{"compound": "Zr2CuGa3 intermetallic", "space_group": "#8", "system": "(3 1 -2) slab", "method": "r2SCAN", "surface energy γ [J m-2]": 1.67}
{"compound": "Mg2GeO4", "space_group": "#227", "method": "r2SCAN", "mass density [g/cm³]": 4.39, "ΔE vs. competing phases [meV/atom]": -18, "cohesive energy of the solid [eV per atom]": 5.23, "experiment": "density 4.389 g/cm³ (spinel, single crystal, 298 K)"}
{"compound": "barium hafnium nitride (BaHf4N6)", "space_group": "#63", "method": "HSE06", "computed direct band gap [eV]": 1.21, "computed fundamental gap including spin–orbit effects [eV]": 1.20}
{"compound": "Fe3Co intermetallic", "space_group": "#123", "method": "r2SCAN", "mass density [g/cm³]": 8.21, "ΔE vs. competing phases [meV/atom]": 5, "cohesive energy of the solid [eV per atom]": 4.81, "electronic DOS g(E_F) [per eV per atom]": 0.31}
{"compound": "AgNbO3", "space_group": "R3c", "method": "HSE06", "computed direct band gap [eV]": 3.77, "computed fundamental gap including spin–orbit effects [eV]": 3.62, "mass density [g/cm³]": 6.72, "ΔE vs. competing phases [meV/atom]": 42, "experiment": "AgNbO3 (Pbcm): band gap 2.8 eV (polycrystal, UV-vis absorption); AgNbO3 (perovskite type): density 6.782 g/cm³ (X-ray cell volume); AgNbO3 (phase not stated): band gap 2.8 eV (approximate)"}
{"compound": "Sc5ZrCo4", "space_group": "P4/mmm", "system": "(001) surface", "method": "r2SCAN", "surface energy γ [J m-2]": 1.35}
{"compound": "Ag8Hf4(AsO4)(PO4)7", "space_group": "#1", "method": "r2SCANh", "net spin moment [μ_B/atom]": 0.00}
{"compound": "M'-YTaO4", "space_group": "P2/c", "method": "the study of doping limits (r2SCAN, against HSE06's band edges)", "n-type pinning energy below the CBM [eV]": 0.35, "lowest Fermi level attainable by p-type doping, referenced to the VBM [eV]": 1.18}
{"compound": "skippenite (Bi2TeSe2)", "space_group": "R-3m", "system": "Te on Bi's site", "method": "the study of a defect in HSE06 (with r2SCAN+rVV10's lattice and size correction)", "donor ionisation energy E_C − E_D calculated with HSE06 [eV]": 0.33, "defect acceptor ionization energy E_A − E_V calculated with HSE06 [eV]": 0.84, "HSE06 trap depth of the deepest defect level, relative to the nearest band edge [eV]": 0.33}
{"compound": "HgBeTe2", "space_group": "I-42d", "system": "no spin", "method": "HSEsol", "computed band gap [eV]": 1.94}
{"compound": "chalcopyrite AgGaSe2", "method": "r2SCAN", "mass density [g/cm³]": 5.60, "ΔE vs. competing phases [meV/atom]": -39, "cohesive energy of the solid [eV per atom]": 3.23, "experiment": "density 5.7 g/cm³ (chalcopyrite, 298 K), cohesive energy 3.651 eV per atom (mass spectrometry)"}
{"compound": "InGaAsP", "space_group": "#160", "method": "HSE06", "computed band gap [eV]": 0.66}
{"compound": "K2AuBi intermetallic", "space_group": "#63", "method": "r2SCAN", "incompressibility [GPa]": 17}
{"compound": "CsICl2", "space_group": "#166", "method": "HSE06", "computed direct band gap [eV]": 3.59, "computed fundamental gap including spin–orbit effects [eV]": 3.18}
{"compound": "calcium arsenide (Ca4As3)", "space_group": "#55", "method": "HSE06", "computed direct band gap [eV]": 1.40, "computed fundamental gap including spin–orbit effects [eV]": 1.11}
{"compound": "CdInPS", "space_group": "I212121", "method": "r2SCAN", "incompressibility [GPa]": 62}
{"compound": "m-Ni4B3", "system": "chlorine interstitial (Cl_{i})", "method": "r2SCAN", "remark": "with the framework broken", "binding energy of an extra chlorine atom to the host lattice [eV]": -5.13}
{"compound": "calcium nickel germanide (CaNi6Ge4)", "space_group": "#187", "method": "r2SCAN", "incompressibility [GPa]": 152}
{"compound": "indium gallium telluride (InGaTe)", "space_group": "#109", "system": "(1 0 1) slab, different surface termination", "method": "r2SCAN", "surface energy γ [J m-2]": 0.46}
{"compound": "lanthanum gadolinium oxide (LaGdO2)", "space_group": "#141", "method": "r2SCAN", "mass density [g/cm³]": 8.63, "ΔE vs. competing phases [meV/atom]": 113, "cohesive energy of the solid [eV per atom]": 6.39, "electronic DOS g(E_F) [per eV per atom]": 0.45}
{"compound": "SrCa4O5", "space_group": "R-3m", "system": "(10-110) surface, on: cation", "method": "r2SCAN", "remark": "with the NH3 split", "ΔE_ads(NH3) at a metal/metalloid cation site [eV]": -0.56}
{"compound": "G-phase Ti6Ni7Al16", "system": "(1 1 0) slab, spin-unpolarized", "method": "r2SCAN", "surface energy γ [J m-2]": 1.93}
{"compound": "calcium lanthanum palladium silicide (CaLaPd4Si4)", "space_group": "#123", "system": "(1 1 2) slab", "method": "r2SCAN", "vacuum work function [eV]": 3.97}
{"compound": "Y3U2Ru4 intermetallic", "space_group": "#12", "method": "r2SCAN", "V/N [Å³/atom]": 19.7}